Computed values

C40 chromium disilicide, platinum substitutional on silicon (Pt_Si), 1 out of 18
functional: r²SCAN+rVV10
total magnetization of the cell: 2 Bohr magnetons
maximum local spin moment: 0.525 Bohr magnetons

BaCo2B2(100) surface in I4/mmm, tetragonal, 12.6-Å-thick slab
functional: HSE06
vacuum work function: 3.25 eV

Nb3VO8 in C2/m, monoclinic
functional: SevenNet-0 (machine-learned potential)
remark: doubtful: the cell and its end members may not have kept one structure
alloy formation enthalpy from the Cmcm parent compounds VO2 and NbO2: -128.6 meV/atom

ordered GaP0.5As0.5(010) surface in P2_1/m, monoclinic, 5.9-Å-thick slab
functional: PBEsol
ionisation energy: 4.82 eV

Y3Au2Ga in P4/mmm, (110) surface, 10.0 Å film
functional: r2SCAN
vacuum work function: 3.48 eV

ordered Mg0.5Cd0.5Te(11-20) surface in R3m, rhombohedral, 11.4-Å-thick slab
functional: r2SCAN
calculated E_gap: 2.26 eV

Bi2Se2Te in Immm, orthorhombic
functional: HSE06
calculated E_gap: 0.92 eV
experiment: Bi2Se2Te (alloy, R-3m): band gap = 0.25 eV (ARPES at 10-80 K)

CsK2At3(11-20) surface in P-3m1, trigonal, 10.4-Å-thick slab
functional: PBEsol
ionisation energy: 5.12 eV

CuTeSe in P2_13, cubic
functional: PBEsol
unit-cell edge length a: 6.280 Å
ρ: 7.242 g/cm^3
avg. NN distance rNN: 2.567 Å
shortest interatomic distance: 2.554 Å

CsNbP2O8 in C2/m, monoclinic, nitrogen substitutional on oxygen (N_O) (site 1 of 3), 1 out of 24
functional: r2SCAN
calculated largest gap near EF: 1.775 eV
calculated gap between the highest occupied and lowest unoccupied levels: 1.047 eV

BaInVF6 in P3m1, trigonal, neutral copper in an interstitial position (Cu_i), 27-atom simulation cell
functional: PBEsol
total magnetization of the cell: 7 Bohr magnetons
maximum local spin moment: 1.824 Bohr magnetons

ordered BaSb0.25As0.75 in P1, triclinic
functional: rMS-RPBEl
remark: doubtful: it includes the strain energy of another functional's geometry
ΔHf: -1.04 eV/atom